Crystal & Symmetry & Case & Method & Remark & Result & experimental value \\
\hline
ordered ZrSe$_{1.5}$S$_{0.5}$ & #8 & (100) in-plane biaxial strain of +1% & PET-OMat-S+D3(BJ) (machine-learned potential) & - & energy relative to the unstrained structure 1.882 meV per atom; mean in-plane stress (negative in compression) 1.243 GPa & - \\
rhombohedral nickel subsulfide & - & (11$\bar{2}$0) in-plane biaxial strain of +2.4% & DFT (PBE) & - & cell volume per atom 13.9 Å³ per atom & unstrained Ni3S2 (R32): volume = 13.50 Å³/atom (diffraction) \\
hafnium niobium carbide HfNbC$_2$ & #123 & under biaxial strain of +1.6% in the (100) plane, other dimensions fixed & DFT (PBE) & - & density of states within about 0.2 eV of the Fermi energy 0.317 states/eV per atom; Fermi-surface average of v$_F$ 6.811 10⁵ m/s; energy relative to the unstrained structure 12.03 meV per atom; mean in-plane stress (negative in compression) 9.919 GPa & - \\
Cd$_4$Zn$_2$S$_3$Se$_3$ & #156 & under +4.5% shear between [11$\bar{2}$0] and [0001] & PET-OMAD-S+D3(BJ) (machine-learned potential) & - & energy relative to the unstrained structure 2.431 meV per atom; shear stress 0.725 GPa & - \\
GaAlAsSb & #160 & under +1.5% shear between [1$\bar{1}$00] and [11$\bar{2}$0] & HSE06@PBE & - & calculated band-gap energy 0.99 eV & - \\
hafnium tin oxide HfSn$_3$O$_8$ & #12 & under biaxial strain of +2.4% in the (001) plane, other dimensions fixed & DFT (PBE) & - & calculated band-gap energy 1.47 eV & - \\
gallium aluminum arsenide Ga$_4$Al$_3$As$_7$ & #8 & Cm ordered phase, 48% dissimilar pairs & GFN1-xTB (tight binding) & - & min. optical phonon freq. at Γ (imag. as negative) 50.70 cm^-1 & - \\
indium gold antimonide InAuSb$_2$ & #160 & - & PET-OMat-S (machine-learned potential) & - & cell volume per atom 33.0 Å³ per atom & - \\
rock-salt hafnium nitride & #225 & - & DFT (PBEsol) & - & a 4.497 Å; crystallographic density D$_x$ 14.06 g/cm³; average nearest-neighbor distance 2.248 Å; d$_{min}$(N–first shell) 2.248 Å; longest N–X distance (X = first-shell neighbor) 2.248 Å & a = 4.51 Å (cubic, powder), density = 14 g/cm³ (theoretical density) \\
manganese bismuth sulfide MnBi$_2$S$_4$ & - & two-dimensional structure, both in-plane lattice constants changed by +1% & WC & - & E$_{vac}$ − E$_{VBM}$ 5.57 eV & - \\
wolframite nickel tungstate & - & under uniaxial strain of +1.5% in the [001] direction & PBEsol+U & doubtful & directionally averaged hole effective mass (harmonic mean) 1.268 m_e & - \\
rutile WO2 & P42/mnm & - & DFT (PBEsol) & - & K$_0$ 314 GPa & - \\
Co (cobalt) & #225 & - & DFT (PBE) & - & K$_0$ 218 GPa & bulk modulus = 187 GPa (fcc) \\
Fe & Fm-3m & - & DFT (PBE) & doubtful & density of states within about 0.2 eV of the Fermi energy 1.728 states/eV per atom; Fermi-surface average of v$_F$ 3.556 10⁵ m/s; Hill shear modulus 174.1 GPa; Hill Young's modulus E$_H$ 434.3 GPa; C11 428.4 GPa; C12 215.4 GPa & Fe (Im-3m): Young's modulus = 210 GPa (welded); Fe (α bcc, Im-3m): shear modulus = 82 GPa \\
manganese tin titanium oxide Mn$_2$SnTiO$_6$ & #146 & - & SevenNet-0 (machine-learned potential) & - & K$_0$ 139 GPa & - \\
Nb3Mo3Al2 & R32 & -1% biaxial strain in the (0001) plane & PET-OMat-S (machine-learned potential) & - & cell volume per atom 16.3 Å³ per atom & - \\